Simulation summary

| compound | symmetry | system | method | remark | result | observed |
|---|---|---|---|---|---|---|
| FeCoNi | Imm2 | (010) facet, thickness t = 5.3 Å | DFT-PBEsol | - | surface energy per unit area 2.8 J m⁻² | - |
| FeS | Pnma | (001) facet, thickness t = 8.4 Å | DFT-PBE | doubtful | DOS near EF (about ±0.2 eV) 1.025 states/eV per atom | - |
| ordered Bi2Se0.5Te2.5 | Pm | two-dimensional crystal, 1L | PBE+D3(BJ) | doubtful | E_vac − E_CBM 4.5 eV | - |
| θ-Al2O3 | C2/m | (001) surface, 16.4 Å film | DFT-PBE | doubtful: it includes the strain energy of another functional's geometry | surface energy per unit area 1.5 J m⁻² | Al2O3 (phase not stated): mean surface energy = 0.905 J/m² (face) |
| PtNiGeSi | Pmc2_1 | (010) facet, thickness t = 18.0 Å | revPBE | doubtful: it includes the strain energy of another functional's geometry | surface energy per unit area 1.5 J m⁻² | - |
| α-Fe | - | (111) facet, thickness t = 4.0 Å | optB88-vdW | - | calculated band gap 0.0 eV | bulk Fe (Im-3m): band gap = 0 eV (a metal, no gap) |
| CdCl2 | R-3m | - | PET-MAD-S 1.6 (machine-learned potential) | doubtful: it includes the strain energy of another functional's geometry | ΔEf -1.4 eV per atom | formation enthalpy = -391 kJ/mol (298 K) |
| CdNiO2 | R-3m | - | DFT-PBEsol | - | unit cell dimension a 3.121 Å; unit-cell parameter c 15.42 Å | - |
| GeAsSe | Pnna | two-dimensional crystal, 3 layers thick | r2SCAN+D3(BJ) | - | CBM effective mass 0.79 m₀ | - |
| GeSi5 | Imm2 | (100) facet, hydrogen-terminated film, 3.9 Å thick | DFT (LDA) | - | calculated band gap 2.0 eV | - |
| Ge-III | - | (001) facet, hydrogen-terminated film, 3.6 Å thick | DFT-HSE06 | - | E_vac − E_CBM 2.7 eV | - |
| PdTe2 | Pa-3 | neutral Te vacancy defect, 24-atom cell, Te-rich growth conditions | DFT-PBE | doubtful | E_form 1.4 eV | - |